According to DFT (r2SCAN), W2BiS4Cl2F in P1 has a K_0 of 23 GPa.
At the DFT (r2SCAN) level, Ga3NiSr in I4mm shows a K_0 of 72 GPa.
At the DFT (r2SCAN) level, MgAl4N4 in R-3m shows a K_0 of 171 GPa.
At the DFT (r2SCAN) level, Pt4Ni3Mn in I4/mmm shows a K_0 of 219 GPa.
At the r²SCAN+U level, PbLa7Cu16O32 in P1 shows a K_0 of 154 GPa.
According to DFT (r2SCAN), TiVC in I-42d has a K_0 of 219 GPa.
According to r²SCAN+rVV10, HfCdN2 in R-3m has a K_0 of 200 GPa.
At the r²SCAN+U level, Mo2Ni3Cu2O10 in R-3m shows a K_0 of 88 GPa.
According to r²SCAN+rVV10, ZnCd2Li6Si3Se12 in Pmn2_1 has a K_0 of 40 GPa.
At the DFT (r2SCAN) level, Zr4GaP2Se4 in P2/m shows a K_0 of 41 GPa.
According to r²SCAN+rVV10, α-stannous sulfide has a K_0 of 33 GPa. Experiment gives it a bulk modulus of 36.6 GPa (synchrotron powder XRD under pressure).
At the DFT (r2SCAN) level, AlCu14Sc in P4/mmm shows a K_0 of 146 GPa.
According to DFT (r2SCAN), Zr5H6S4 in I4/mmm has a K_0 of 124 GPa.
According to DFT (r2SCAN), Zr3PdBi7 in Pnma has a K_0 of 81 GPa.
According to r²SCAN+rVV10, K2SbAsF10 in P1 has a K_0 of 22 GPa.
According to r²SCAN+rVV10, Re2PdZn2TeO14 in P-31c has a K_0 of 60 GPa.
According to DFT (r2SCAN), zircon-type bismuth vanadium tetraoxide has a K_0 of 125 GPa. Experimentally, BiVO4 (C2/c) has a bulk modulus of 150 GPa.
At the DFT (r2SCAN) level, ScPtP in P-62m shows a K_0 of 152 GPa.
At the DFT (r2SCAN) level, Co5FeSc2Si2 in P4/mbm shows a K_0 of 161 GPa.
At the DFT (r2SCAN) level, Be3Cu29Ge4 in P31m shows a K_0 of 154 GPa.
At the r²SCAN+rVV10 level, CdMgYKSeS3 in R3m shows a K_0 of 51 GPa.
According to DFT (r2SCAN), CuLaSrSe3 in Pnma has a K_0 of 58 GPa.
According to r²SCAN+U, Li10CoAs4O16 in Pm has a K_0 of 67 GPa.
According to DFT (r2SCAN), Sc6Se5 in C2/m has a K_0 of 78 GPa.